- Pb2Cd2HgSe5 (space group Cm): MACE-MPA-0 (machine-learned potential) (remark: without LO-TO splitting) highest phonon wavenumber at q = 0 (without LO–TO splitting) 164 cm^-1
- monoclinic C10H10Fe (space group P21/c), at 1 GPa: r²SCAN+D3(BJ) (remark: without LO-TO splitting) highest phonon wavenumber at q = 0 (without LO–TO splitting) 3264 cm^-1 [measured: C10H10Fe (P21/c) at ambient pressure: highest zone-centre phonon = 3101 cm⁻¹ (single crystal, 295 K, ATR-FTIR)]
- monoclinic Cs3 Ge1 Sb3 (space group Cm): MACE-MPA-0 (machine-learned potential) (remark: without LO-TO splitting) highest phonon wavenumber at q = 0 (without LO–TO splitting) 161 cm^-1
- Ga4AlInN6 (space group Cmmm), +0.8% uniaxial strain along [001]: PBEsol (remark: without LO-TO splitting) highest phonon wavenumber at q = 0 (without LO–TO splitting) 674 cm^-1
- rhombohedral C1 O2 (space group R-3c): rVV10 (remark: without LO-TO splitting) highest phonon wavenumber at q = 0 (without LO–TO splitting) 2312 cm^-1 [measured: C1 O2 (alpha-C1 O2 (cubic), Pa-3): highest zone-centre phonon = 2344 cm⁻¹ (film, 65 K, infrared transmission spectroscopy)]
- MnFe2Co4Pd2 (space group P3m1): PBEsol (remark: without LO-TO splitting) highest phonon wavenumber at q = 0 (without LO–TO splitting) 280 cm^-1
- tetragonal Co1 Fe1 Sn2 Zr2 (space group P4212): PET-OMat-S (machine-learned potential) (remark: without LO-TO splitting) highest phonon wavenumber at q = 0 (without LO–TO splitting) 235 cm^-1
- orthorhombic Au1 Nb6 Zr1 (space group Amm2): PET-MAD-S 1.6 (machine-learned potential) (remark: without LO-TO splitting) highest phonon wavenumber at q = 0 (without LO–TO splitting) 224 cm^-1